PBE+D3 run on PbCdTe2 (R3m, No. 160) (remark: doubtful: it includes the strain energy of another functional's geometry) finished: formation energy = -0.21 eV per atom
PBE+D3(BJ) run on Hf2ZrS4Se2 (C2/m), sheet, 2 layers finished: hole mass (harmonic mean over directions) = 0.221 m_e
PBEsol+D3(BJ) run on B6P5As (Cm, No. 8), Si substituting for P (site 4 of 5), 1 in every 15 substituted (remark: doubtful: it includes the strain energy of another functional's geometry) finished: substitution energy = 1.63 eV
hybrid DFT (HSE06) run on 1T-hafnium disulfide (P-3m1, No. 164), two-dimensional structure, 2L finished: ionization energy = 6.89 eV
DFT (LDA) run on aluminum (I4/mmm, No. 139) finished: volume = 15.7 Å³ per atom; vs lab value: Al (Fm-3m): volume = 16.60 Å³/atom (diffraction)
DFT-PBE run on Sc2Al (P6_3/mmc, No. 194) (remark: doubtful) finished: density of states within about 0.4 eV of the Fermi level = 1.067 states/eV per atom
DFT-PBEsol run on ordered Al0.25Ga0.75As0.25P0.75 (R3m, No. 160) (remark: doubtful) finished: static dielectric constant = 12.6
DFT (r2SCAN) run on ordered Hf0.5Ti0.5Se2 (P-3m1, No. 164), neutral Hf interstitial, periodic cell with 24 atoms finished: density of states within about 0.4 eV of the Fermi level = 0.386 states/eV per atom
DFT-PBEsol run on Be4CuZn (F-43m, No. 216), Pt substituting for Cu, 25% Pt doping finished: density of states within about 0.4 eV of the Fermi level = 0.134 states/eV per atom
DFT-PBE run on monoclinic sodium nickel oxide finished: density of states within about 0.4 eV of the Fermi level = 0.260 states/eV per atom, spin polarisation near the Fermi level = 66.08 %, largest spin moment on one atom = 0.724 μB; vs lab value: ordered moment = 1 μB (monoclinic Jahn-Teller distorted layered structure, powder, for Ni, neutron diffraction)
DFT-PBE run on tetratantalum hafnium pentacarbide (C2/m, No. 12) finished: density of states within about 0.4 eV of the Fermi level = 0.281 states/eV per atom
rev-vdW-DF2 run on TaWSSe3 (P3m1, No. 156), Bi substituting for S, 1 in every 4 substituted finished: substitution energy = 2.77 eV
DFT (r2SCAN) run on fcc indium finished: theoretical band gap = 0.00 eV; vs lab value: In (I4/mmm): band gap = 0 eV (a metal, no gap)
DFT-PBE run on hexagonal zinc telluride (P6_3mc, No. 186), neutral Zn interstitial, 36-atom supercell, Zn-rich conditions finished: formation energy = 1.70 eV
PBE+D3 run on BiSb3SeTe5 (Cm, No. 8), neutral Sb on the Te site (site 2 of 5), pure-element reservoirs, 30-atom supercell (remark: doubtful: it includes the strain energy of another functional's geometry) finished: formation energy = 0.58 eV
DFT (r2SCAN) run on ordered Ba0.5Sr0.5Cu2O2 (I-4m2, No. 119) (remark: doubtful) finished: hole mass (harmonic mean over directions) = 1.569 m_e